Task: estimate the PBEsol result for hexagonal SnNi (P6_3/mmc).
Answer: volume 16.8 Å³/atom
Experimentally, it has a volume of 18.18 Å³/atom (diffraction).

Task: estimate the PET-OMAD-S (machine-learned potential) result for A15 HgZr3.
Answer: volume 21.0 Å³/atom
Experimentally, it has a volume of 21.48 Å³/atom (diffraction).

Task: estimate the optB86b-vdW+U result for cubic Ge6SiO8 (F-43m) (in the Sn6SiO8 lattice).
Answer: calculated smallest direct gap 2.844 eV

Task: estimate the HSE06 result for chalcopyrite MgSiAs2 (I-42d) ((001) biaxial strain, ε = +3%).
Answer: volume 23.7 Å³/atom

Task: estimate the r2SCAN result for Ti3Mo2 (R-3m) (-1% biaxial strain in the (0001) plane).
Answer: strain normal to the (0001) plane 0.833 %

Q: What does r2SCAN give for orthorhombic TaLu3O7 (C222_1) (in the La3TaO7 lattice)?
A: The calculated smallest direct gap is 3.909 eV.

Q: What does PBEsol+DMFT give for LaNiO3 (Imma) (+1.5% shear strain between [010] and [001])?
A: The calculated band gap is 0.00 eV.
As measured, unstrained LaNiO3 (phase not stated) has a band gap of 0 eV (metallic, no gap).

Task: estimate the r2SCAN result for tetragonal NiCuYGe2 (I-4m2).
Answer: density of states within about 0.2 eV of the Fermi level 0.375 states/eV per atom, Drude plasma energy (mean over directions) 5.456 eV, Drude plasma energy (in the basal plane) 4.804 eV, Drude plasma energy (along c) 6.569 eV, resistivity times mean free path, ρλ (mean over directions) 12.18 10⁻¹⁶ Ω m² and resistivity times mean free path, ρλ (in the basal plane) 15.33 10⁻¹⁶ Ω m²